With hybrid DFT (HSE06), we obtain for zirconium niobium silicide (ZrNbSi) [Ima2] a mean density of states in a window of roughly ±0.2 eV centred on EF of 0.498 states/eV per atom.
With DFT (PBEsol), we obtain for intermetallic WPtNi₂ [I4̄m2] a mean density of states in a window of roughly ±0.2 eV centred on EF of 0.660 states/eV per atom, an average Fermi velocity of 3.128 10⁵ m/s, a shear modulus (VRH average) of 113.4 GPa, an E_Hill of 301.3 GPa, an elastic stiffness constant C11 of 368.7 GPa and an elastic stiffness constant C12 of 267.7 GPa.
Calculations on AlAgSiS₄ [I4̄] (+1% equibiaxial strain in (001)) with DFT (PBEsol) yield a volume of 22 Å3/atom.
With DFT (PBEsol), we obtain for HgCd₄S₃Te₂ [R3m] (remark: without LO-TO splitting) a highest-frequency Γ mode without LO–TO splitting of 284 1/cm.
Calculations on YbNi2Si2 [I4/mmm] (+1.5% biaxial strain in the (100) plane) with HSE12s yield a mean density of states in a window of roughly ±0.2 eV centred on EF of 0.460 states/eV per atom, a strain energy of 4.223 meV atom⁻¹ and an avg. in-plane stress (+ = tension) of 2.943 GPa.
Calculations on intermetallic V₈Au [I4/mmm] (-1% equibiaxial strain in (001)) with DFT (PBEsol) yield a volume of 13 Å3/atom.
With DFT (r2SCAN), we obtain for potassium strontium rhodium hydride (KSrRhH₆) [F4̄3m] (+3% equibiaxial strain in (110)) (remark: without LO-TO splitting) a highest-frequency Γ mode without LO–TO splitting of 1891 1/cm.
With PET-MAD-S 1.6 (machine-learned potential), we obtain for sodium cadmium gallium sulfide (NaCd₂GaS₄) [I4̄2m] a bulk modulus B0 of 49 GPa.
With DFT (r2SCAN), we obtain for indium aluminum phosphide (In₂AlP₃) [P3̄m1] (-3% equibiaxial strain in (0001)) a lattice strain Δd/d0 of the (0001) planes of 2.706 %.
Calculations on intermetallic Zr₃In₃Al₂ [P6̄2m] with DFT (PBEsol) yield a mean density of states in a window of roughly ±0.2 eV centred on EF of 0.639 states/eV per atom, a shear modulus (VRH average) of 55.46 GPa, an E_Hill of 139.9 GPa, an elastic stiffness constant C11 of 150.6 GPa, an elastic stiffness constant C12 of 61.57 GPa and an elastic stiffness constant C13 of 78.92 GPa.
With hybrid DFT (HSE06), we obtain for Au₂Ag₂SeS [Pm] a highest phonon frequency at q = 0 for the cell used in the calculation of 316.9 1/cm.
With hybrid DFT (HSE06), we obtain for GdSiO [C2/m] (uniaxial [112̄0] strain of +2%, laterally clamped) a net magnetic moment μ of 0.0 Bohr magnetons per atom.
With rVV10, we obtain for WHfS₂Se₂ [C2/m] (in the unit cell of HfTiS₂Se₂) a lowest optical phonon frequency at Γ (imaginary shown as negative) of 31.81 1/cm.
With PET-MAD-S 1.6 (machine-learned potential), we obtain for MgCdZn2O4 [R3m] a lowest optical phonon frequency at Γ (imaginary shown as negative) of 44.85 1/cm, an average κL at 300 K of 17.34 W m-1 K-1, a lattice contribution to the thermal conductivity normal to the c axis at 300 K of 22.52 W m-1 K-1, a lattice thermal conductivity in the c direction at 300 K of 6.994 W m-1 K-1 and a lattice thermal conductivity (κxx + κyy + κzz)/3 at 300 K with one isotope per element of 18.67 W m-1 K-1.
Calculations on Pb₆S₅Se [C2/m] with DFT (PBEsol) yield a lowest optical phonon frequency at Γ (imaginary shown as negative) of 45.99 1/cm.
Calculations on rubidium hydride [P6₃/mmc] with DFT (PBEsol) yield a static dielectric constant of 7.
With optB88-vdW, we obtain for TiPtS3Se [P3m1] a mean density of states in a window of roughly ±0.2 eV centred on EF of 0.698 states/eV per atom, a spin polarisation near the Fermi level of 32.87 % and a maximum site-projected spin moment of 0.253 Bohr magnetons.
Calculations on BiInS3 [P21/m] (+1.6% biaxial strain in the (010) plane, other dimensions held) with DFT (r2SCAN) (remark: without LO-TO splitting) yield a highest-frequency Γ mode without LO–TO splitting of 289 1/cm.
With PET-OMAD-S (machine-learned potential), we obtain for CaIrGaSi [R3m] (remark: without LO-TO splitting) a highest-frequency Γ mode without LO–TO splitting of 352 1/cm.
With AM05, we obtain for intermetallic CaZnAl₄ [F4̄3m] a mean density of states in a window of roughly ±0.2 eV centred on EF of 0.470 states/eV per atom.
Calculations on CrNiP [P-62m] with DFT (PBEsol) yield a net magnetic moment μ of 0.4 Bohr magnetons per atom. Measurements on CrNiP (Pnma) find a net moment of 0.272 μB/atom (with 9.7% by weight of a second CrNiP phase, at 4.2 K, from an Arrott plot of magnetisation, on a polycrystal).
Calculations on Zn₅Mg₃S₇Se [P3m1] with HLE16 yield an electron effective mass m* of 0.32 m_e.
Calculations on lithium hexafluorohafnate [P3̄1m] with hybrid DFT (HSE06) yield a calculated Eg (direct) of 10.04 eV.
Calculations on scandium indium telluride (ScIn₃Te₆) [R3] with SevenNet-l3i5 (machine-learned potential) yield a lowest optical phonon frequency at Γ (imaginary shown as negative) of 25.17 1/cm.
With PET-OMat-S+D3(BJ) (machine-learned potential), we obtain for cesium rubidium indium iodide (Cs₂RbInI₄) [P2/m] (remark: without LO-TO splitting) a highest-frequency Γ mode without LO–TO splitting of 83 1/cm.
With DFT (PBEsol), we obtain for Hg3In3As2PSe3 [Cm] (+1.5% biaxial strain in the (010) plane) a strain energy of 3.650 meV atom⁻¹ and an avg. in-plane stress (+ = tension) of 1.413 GPa.
Calculations on lithium zinc orthophosphate [I4̄] with DFT (PBEsol) yield a bulk modulus B0 of 66 GPa.
With DFT (r2SCAN), we obtain for BiSn₂SbSe₅ [Cm] (remark: without LO-TO splitting) a highest-frequency Γ mode without LO–TO splitting of 179 1/cm.
Calculations on magnesium cadmium zinc selenide (MgCd₂ZnSe₄) [P4̄2m] with DFT-LDA (remark: without LO-TO splitting) yield a highest-frequency Γ mode without LO–TO splitting of 299 1/cm.
Calculations on LiIBr₂ [P6₃/mmc] (+1% uniaxial strain parallel to [11̄00]) with DFT (r2SCAN) yield an a-axis length of 4.253 angstrom, a unit-cell edge length c of 16.31 angstrom, a calculated density of 3.844 g cm⁻³, a mean nearest-neighbour (NN) spacing of 2.741 angstrom, a distance from bromine to the closest atom in its first coordination shell of 2.726 angstrom and a longest Br–neighbour distance in the first coordination sphere of 2.810 angstrom.
With HISS, we obtain for BiSc₄Sb₃Te₄ [I4mm] (in the unit cell of Sc₄BiSb₃Se₄) a calculated band-gap energy of 0.0 eV.
Calculations on strontium silver sulfide (SrAg₂S₂) [I4/mmm] with DFT (PBEsol) yield a shear modulus (VRH average) of 18.60 GPa, an E_Hill of 51.21 GPa, an elastic stiffness constant C11 of 115.7 GPa, an elastic stiffness constant C12 of 50.11 GPa and an elastic stiffness constant C13 of 44.15 GPa.